DFT results

In experiments on ThC (Fm-3m), a = 5.346 Å (fcc). Calculations on rock-salt ThC (Fm-3m) with vdW-DF3-opt2 yield a unit cell dimension a of 5.326 angstrom.
Calculations on chalcopyrite AgFeSe₂ with DFT (PBEsol) yield a unit cell dimension a of 5.785 angstrom and a c of 10.796 angstrom.
When Ba5(BO3)3F (Pnma) is measured, a = 7.608, b = 14.83, c = 10.287 Å (293 K, diffraction, on the paper's own axes). With DFT (PBE), we obtain for Ba₅(BO₃)₃F (Pnma) a unit cell dimension a of 7.725 angstrom, a cell parameter along the b axis of 15.031 angstrom and a c of 10.348 angstrom.
When PbSO4 (Pnma) is measured, a = 8.48 Å (synchrotron powder XRD, on the paper's own axes). With rVV10, we obtain for anglesite (PbSO₄) a unit cell dimension a of 8.507 angstrom, a cell parameter along the b axis of 5.456 angstrom and a c of 7.012 angstrom.
In the lab, KCu3S2 (C2/m) shows a = 14.773, b = 3.946, c = 8.182 Å (single crystal, X-ray diffraction, on the paper's own axes). With revPBE+D3, we obtain for KCu3S2 (C2/m) a unit cell dimension a of 14.277 angstrom, a cell parameter along the b axis of 3.792 angstrom, a c of 8.048 angstrom and a crystallographic angle β of 112.90 °.
With DFT (PBEsol), we obtain for Pr₂Te₄O₁₁ (C2/c) a unit cell dimension a of 12.624 angstrom, a cell parameter along the b axis of 5.242 angstrom, a c of 16.319 angstrom and a crystallographic angle β of 105.79 °.
Experimentally, Ta3N5 (Cmcm) has a = 3.886, b = 10.212, c = 10.262 Å (diffraction, on the paper's own axes). With HSE06+D3, we obtain for orthorhombic Ta₃N₅ a unit cell dimension a of 3.848 angstrom, a cell parameter along the b axis of 10.178 angstrom and a c of 10.202 angstrom.
When Ru3Sn7 (Im-3m) is measured, a = 9.353 Å (293 K, diffraction). Calculations on Ru₃Sn₇ (Im3̄m) with r2SCANh yield a unit cell dimension a of 9.357 angstrom.
In experiments on MgTiO3 (R-3), a = 5.054, c = 13.898 Å (ilmenite, ceramic, hexagonal setting, X-ray diffraction). With PBE+D3, we obtain for ilmenite-type MgTiO₃ a unit cell dimension a of 5.062 angstrom and a c of 13.880 angstrom.
In experiments on LaMg (Pm-3m), a = 3.98 Å (B2). With RPBE, we obtain for B2 LaMg (Pm3̄m) a unit cell dimension a of 4.016 angstrom.
With revPBE+D3, we obtain for inverse spinel CuFe2O4 (Imma) (remark: D3 may have made this false) a unit cell dimension a of 5.748 angstrom, a cell parameter along the b axis of 5.776 angstrom and a c of 8.836 angstrom.
Experimentally, BeH2 (Ibam) has a = 4.16, b = 9.082, c = 7.707 Å (diffraction, on the paper's own axes). Calculations on α-BeH2 (Ibam) with r2SCAN+D3 yield a unit cell dimension a of 4.031 angstrom, a cell parameter along the b axis of 8.855 angstrom and a c of 7.572 angstrom.
Calculations on YAu3 (Pmmn) with PBE+D3 yield a unit cell dimension a of 4.980 angstrom, a cell parameter along the b axis of 6.086 angstrom and a c of 5.111 angstrom.
In experiments on HfB2 (P6/mmm), a = 3.141 Å (hexagonal). With r2SCAN-L, we obtain for AlB2-type HfB₂ (P6/mmm) a unit cell dimension a of 3.136 angstrom and a c of 3.504 angstrom.
Experimentally, CdGeAs2 (I-42d) has a = 5.943, c = 11.217 Å (chalcopyrite, 298 K). Calculations on chalcopyrite CdGeAs₂ (I4̄2d) with DFT-LDA yield a unit cell dimension a of 5.876 angstrom and a c of 11.224 angstrom.
Measurements on TmZn (Pm-3m) find a = 3.51 Å. Calculations on TmZn (Pm-3m) with vdW-DF2 yield a unit cell dimension a of 3.595 angstrom.
Experiment gives Na2Se (Fm-3m) a = 6.823 Å (antifluorite). With vdW-DF-cx, we obtain for antifluorite Na₂Se a unit cell dimension a of 6.841 angstrom.
In experiments on KBiSe2 (R-3m), a = 4.264, c = 23.029 Å (298 K, diffraction). With optB88-vdW, we obtain for KBiSe₂ (R3̄m) a unit cell dimension a of 4.295 angstrom and a c of 22.932 angstrom.
As measured, CuI (F-43m) has a = 6.04 Å (cF8). Calculations on γ-CuI with HSE06+D3 yield a unit cell dimension a of 5.965 angstrom.
When La3Si2 (P4/mbm) is measured, a = 7.87, c = 4.5 Å. With r2SCAN+D3, we obtain for La3Si2 (P4/mbm) a unit cell dimension a of 7.908 angstrom and a c of 4.436 angstrom.
Experiment gives YbP (Fm-3m) a = 5.554 Å (NaCl type). With B3LYP, we obtain for YbP (Fm3̄m) a unit cell dimension a of 5.649 angstrom.
Calculations on BaGa₂Ge₂O₈ (P2₁/c) with DFT (PBE) yield a unit cell dimension a of 8.869 angstrom, a cell parameter along the b axis of 10.076 angstrom, a c of 9.519 angstrom and a crystallographic angle β of 90.37 °.
Experiment gives Mg4Ta2O9 (P-3c1) a = 5.163, c = 14.035 Å (single crystal, single-crystal X-ray diffraction). Calculations on corundum-type Mg₄Ta₂O₉ with DFT (PBE) yield a unit cell dimension a of 5.210 angstrom and a c of 14.182 angstrom.
Experiment gives TmPt3 (Pm-3m) a = 4.042 Å (ordered Cu3Au type). Calculations on TmPt3 (Pm-3m) with RPBE yield a unit cell dimension a of 4.119 angstrom.
With SCAN, we obtain for ZnB₁₂O₁₄(OH)₁₀ (P2₁/c) a unit cell dimension a of 11.457 angstrom, a cell parameter along the b axis of 8.549 angstrom, a c of 8.639 angstrom and a crystallographic angle β of 102.31 °.
Measurements on TiPd3 (P63/mmc) find a = 5.489, c = 8.964 Å. With revTPSS, we obtain for D024 TiPd₃ (P6₃/mmc) a unit cell dimension a of 5.475 angstrom and a c of 8.945 angstrom.
In experiments on WCl6 (R-3), a = 6.09, c = 16.68 Å (α). With DFT (PBE), we obtain for WCl₆ (R3̄) a unit cell dimension a of 6.887 angstrom and a c of 18.127 angstrom.
Experimentally, CoGa3 (P42/mnm) has a = 6.26, c = 6.48 Å (CoGa3 type, tP16). With optB88-vdW, we obtain for CoGa3 (P42/mnm) a unit cell dimension a of 6.265 angstrom and a c of 6.501 angstrom.
In the lab, GdAs (Fm-3m) shows a = 5.854 Å. With HSE06+D3, we obtain for GdAs (Fm-3m) a unit cell dimension a of 5.785 angstrom.
When BeO (P63mc) is measured, a = 2.699, c = 4.401 Å (hexagonal). With BLYP, we obtain for α-BeO a unit cell dimension a of 2.725 angstrom and a c of 4.429 angstrom.
As measured, SrIn2O4 (Pnma) has a = 9.809, b = 3.265, c = 11.449 Å (diffraction, on the paper's own axes). With DFT (PBE), we obtain for CaFe2O4-type SrIn₂O₄ a unit cell dimension a of 9.965 angstrom, a cell parameter along the b axis of 3.317 angstrom and a c of 11.649 angstrom.
When TlCl (Pm-3m) is measured, a = 3.84 Å. Calculations on CsCl-type TlCl with PBE0 yield a unit cell dimension a of 3.875 angstrom.